Calculated properties

At the DFT-LDA level, 2H-WSSe shows a calculated maximum gap around the Fermi energy of 0.750 eV and a calculated HOMO-LUMO gap of 0.750 eV. Experimentally, WSSe (P3m1) has an optical gap of 1.84 eV (film, 1 layer, photoluminescence band centre).

According to AM05, a 2D form of ordered Al$_{0.25}$In$_{0.5}$Ga$_{0.25}$Se (remark: doubtful) has an IP of 5.91 eV.

At the GGA-PBE level, B3 zinc(II) oxide shows a polycrystalline longitudinal elastic wave velocity v$_{l}$ of 5.790 km/s, a transverse sound velocity v$_{t}$ of the polycrystalline aggregate of 2.695 km/s and a Debye temperature from elastic constants of 391.4 K. When ZnO (P63mc) is measured, the Debye temperature is 416 K. When ZnO (wurtzite, P63mc) is measured, the transverse speed of sound is 2945 m/s. When ZnO (zincite, P63mc) is measured, the longitudinal speed of sound is 6.4 km/s.

At the PET-OMAD-S (machine-learned potential) level, a (11$\bar{2}$0)-oriented surface of copper indium oxide in R3m (5.2 Å thick film) shows an E$_{surf}$ of 0.80 J m-2.

At the GGA-PBE level, half-Heusler yttrium platinum antimonide (remark: doubtful: it includes the strain energy of another functional's geometry) shows a formation energy of -1.21 eV/atom.

At the DFT-LDA level, a 2D form of alpha-germanium monoselenide (4-layer stack) shows an IP of 4.77 eV. Experimentally, GeSe (orthorhombic (GeS-type, Pnma)) has an ionisation energy of 5.47 eV (photoemission).

According to GGA-PBE, TlInV$_{2}$O$_{6}$ in R3 has a conduction-band effective mass of 3.07 m₀.

According to r²SCAN, a (110)-oriented surface of silicon dioxide in I$\bar{4}$ (6.3 Å thick film) has a conduction band minimum below the vacuum level of 4.50 eV. As measured, SiO2 (amorphous) has an electron affinity of 0.9 eV (298 K).

According to PBE+D3(BJ), a 2D form of HfNbSe$_{4}$ in P2/m (2-layer stack) has an electron work function of 5.01 eV.

At the HSE06@PBE level, HfSSe in P3m1 shows a calculated E$_{gap}$ of 1.34 eV.

According to AM05, a (100)-cut slab of vanadium dioxide (roughly 9 Å in thickness, outermost O sites occupied by S) has an electron work function of 5.75 eV.

According to r2SCAN+D4, O-site N (N$_{O}$) in cubic gadolinia (1 of 24 replaced) (remark: doubtful: it includes the strain energy of another functional's geometry) has a substitution energy E$_{sub}$ of 5.74 eV.